DFT results

compound, symmetry, system, experiment, theory, remark, result
rock-salt GaN, Fm-3m, -, GaN (P63mc): volume 11.52 Å³/atom (diffraction), WC, -, volume per atom 9 Å3/atom
InP (indium monophosphide), -, -, volume 25.41 Å³/atom (diffraction), SevenNet-l3i5 (machine-learned potential), -, volume per atom 26 Å3/atom
hexagonal Ti₂TaAlC₂, P6₃/mmc, (0001) in-plane biaxial strain of -3.6%, -, GGA-PBEsol, -, "DOS within ~0.4 eV of E_F 0.352 states/eV per atom; E_strain 44.13 meV atom⁻¹; average in-plane normal stress (+ tensile, − compressive) -16.39 GPa"
Al7GaN4P4, Pm, +1.5% shear strain between [010] and [001], -, GGA-PBEsol, -, nearest-neighbor distance averaged over all atoms 2.049 Å; min. N–1NN distance 1.923 Å; largest N–ligand distance in the first coordination shell 2.138 Å
NaBaZrBiO6, F-43m, "+1% biaxial strain in the (001) plane, other dimensions held", -, HSE06@PBE, -, theoretical E_g^dir 2.958 eV
rhombohedral VWCP, R3m, -, -, PW91, doubtful: it includes the strain energy of another functional's geometry, formation energy from the elements -0.3 eV per atom
R8 elemental silicon, -, "ε_biax = +2% in the (0001) plane, all other strains zero", "unstrained Si (diamond, Fd-3m): band gap 1.11 eV (298 K)", GGA-PBEsol, -, theoretical bandgap 0.0 eV
strontiofluorite (strontium difluoride), -, -, "electronic permittivity 2.07 (on a single crystal), refractive index 1.43 (single crystal, at 1064 nm)", GGA-PBE, -, average high-frequency dielectric constant 2.247; long-wavelength index of refraction (isotropic average) 1.499; Δn (n_e − n_o) 0.000